Computed values

- Ba₅Sr₂ (space group R3̄m): PBEsol volume 56.2 Å³/atom
- Cu₂MoO₅ (space group C2/m), neutral O monovacancy (VO) (4-fold site), 32-atom cell, from the pure elements: PBEsol (remark: doubtful) formation energy 1.62 eV
- HfTi6Sn4 (space group R-3m): PBEsol formation energy -0.43 eV/atom
- La3AgN (space group Cmcm), neutral La vacancy (14-fold site), 30-atom cell: vdW-DF2 density of states within about 0.4 eV of the Fermi level 0.955 states/eV per atom
- Mn₃FeBC₃ (space group Pm): r2SCAN+rVV10 formation energy 0.04 eV/atom
- Ta₂NbW₃Al₂ (space group C2): rev-vdW-DF2 (remark: doubtful: it includes the strain energy of another functional's geometry) formation energy -0.09 eV/atom
- Ir₄Al₃Sn₃ (space group P2/m): PBEsol volume 17.4 Å³/atom
- YScCSe (space group R3m): PBEsol formation energy -1.16 eV/atom
- AgGeSiP₃ (space group Cm): r2SCAN+SOC density of states within about 0.2 eV of the Fermi level 0.051 states/eV per atom
- Nb₄V₂C₃ (space group P31m): r2SCAN formation energy -0.56 eV/atom
- La₄Si₂Sb (space group I4̄2d), substitutional Ge impurity at the Si site (GeSi), 1 in 8: r2SCAN lattice constant a 9.500 Å, lattice constant c 9.440 Å, mean distance from the doped site to its 8 nearest neighbours 3.272 Å, change in volume per atom 0.164 %
- Mn₃Pd₁₂Sb (space group P4/mmm), neutral Pd monovacancy (VPd) (site 4 of 5), 32-atom cell, from the pure elements: r2SCAN formation energy 1.44 eV
- YMn₂Si₂ (space group I4/mmm): optB86b-vdW+SOC density of states within about 0.4 eV of the Fermi level 0.632 states/eV per atom, largest spin moment on one atom 1.747 μB, largest orbital moment on one atom, in size 0.030 μB [observed: ordered moment 2.4 μB (for Mn, 80 K, neutron powder diffraction)]
- Fe₄CoPdNi₂ (space group I4mm): PBEsol lattice constant a 3.595 Å, lattice constant c 14.13 Å, density 9.203 g/cm³, mean distance to the nearest neighbour 2.480 Å, shortest distance between two atoms 2.459 Å
- ZrW₂O₈ (zirconium tungstate) (space group C2/c): PBEsol volume 12.7 Å³/atom [observed: ZrW2O8 (P213): volume 17.44 Å³/atom (diffraction)]
- InGa₄N₅ (space group Imm2), substitutional O impurity at the N site (ON) (next to 2 Ga and 2 In), 1 in 15: LDA calculated widest gap near the Fermi level 0.875 eV, calculated gap between filled and empty levels 0.000 eV [observed: InGa4N5 (alloy, P63mc): band gap 2.66 eV (film, 45 nm, band-edge photoluminescence peak)]
- YSnSe₂O (space group P4/nmm), neutral Se-on-Sn antisite defect (SeSn), 30-atom cell, from the pure elements: rVV10 formation energy 1.36 eV
- alpha-sodium trioxovanadate(V): r2SCAN formation energy -2.50 eV/atom [observed: formation enthalpy -1147 kJ/mol (monoclinic, 298 K)]
- Hf₅AgSn₃ (space group P6₃/mcm), substitutional Y impurity at the Hf site (YHf) (7-fold site), 1 in 20: PBEsol substitution energy -0.44 eV
- Rb₃Mn₂Br₇ (space group I4/mmm): LDA (remark: not the ground state) magnetic moment 0.83 μB/atom
- Ca₃Al₂Ge₄(0 1 0) surface (space group C2/m), 8.2 Å film: r2SCAN surface energy 1.02 J/m2
- CdGaNO (space group Pca2₁): HISS calculated band gap 2.34 eV
- HfPt₂NiSi₄ (space group Pm), substitutional Ag impurity at the Pt site (AgPt) (9-fold site), 1 in 8: r2SCAN+SOC density of states within about 0.4 eV of the Fermi level 0.344 states/eV per atom
- cubic RbNiF3 (space group Pm-3m), Fe substituting for Ni, 1 in 6: HSE06 calculated widest gap near the Fermi level 2.851 eV, calculated gap between filled and empty levels 2.670 eV, net spin moment of the cell 2 μB, largest spin moment on one atom 3.704 μB